Simulation summary

DFT (r2SCAN) run on tetragonal silver gallium sulfide finished: bulk modulus = 68 GPa; vs experiment: bulk modulus 60 GPa (chalcopyrite)
DFT (r2SCAN) run on CaMnFeHfO6 in P21 finished: bulk modulus = 175 GPa
r2SCAN+rVV10 run on CmSI in R-3m finished: bulk modulus = 26 GPa
DFT (r2SCAN) run on Li8TiP4 in P42mc finished: bulk modulus = 45 GPa
r2SCAN+U run on NaLaMn2O6 in Pmma finished: bulk modulus = 184 GPa
DFT (r2SCAN) run on Mn4NiIr in P4/mmm finished: bulk modulus = 129 GPa
DFT (r2SCAN) run on Co1 Ga1 Mn2 in Cmcm finished: bulk modulus = 118 GPa
DFT (r2SCAN) run on Mo3C2H in P-62m finished: bulk modulus = 257 GPa
DFT (PBEsol) run on Ti1 V1 in Pm-3m finished: bulk modulus = 118 GPa
r2SCAN+U run on Fe2 Ni3 O12 Y3 in Ia-3d finished: bulk modulus = 167 GPa
DFT (r2SCAN) run on zirconium(IV) nitride in Fd-3m finished: bulk modulus = 216 GPa; vs experiment: Zr3N4 (I-43d): bulk modulus 217 GPa (give or take 20, corrected for porosity, by picosecond laser ultrasonics, on a porous, oxygen-bearing polycrystal)
DFT (r2SCAN) run on CaCl2 in Fm-3m finished: bulk modulus = 43 GPa
r2SCAN+U run on ScAl2Mo3O9 in P-3 finished: bulk modulus = 214 GPa
DFT (r2SCAN) run on TiMnB4 in Pbam finished: bulk modulus = 242 GPa
DFT (r2SCAN) run on Ac1 Mn1 N2 in I-42d finished: bulk modulus = 128 GPa
DFT (r2SCAN) run on Lu3InC in P63/mmc finished: bulk modulus = 65 GPa
DFT (r2SCAN) run on B2 TiCo finished: bulk modulus = 161 GPa; vs experiment: bulk modulus 154 GPa
r2SCAN+rVV10 run on Cs2 O3 Pb2 in I213 finished: bulk modulus = 24 GPa
r2SCAN+U run on F8 Ni1 Y2 in C2/m finished: bulk modulus = 97 GPa
DFT (r2SCAN) run on KNaBaSrIr6Ge6 in Pmm2 finished: bulk modulus = 55 GPa
DFT (r2SCAN) run on Ge1 O6 V2 in P42/mnm finished: bulk modulus = 261 GPa
r2SCAN+rVV10 run on KCaAsO4·8H2O in Amm2 finished: bulk modulus = 45 GPa
DFT (r2SCAN) run on B2N2Se in P21 finished: bulk modulus = 74 GPa
DFT (r2SCAN) run on B2 Fe3 in P4/mbm finished: bulk modulus = 233 GPa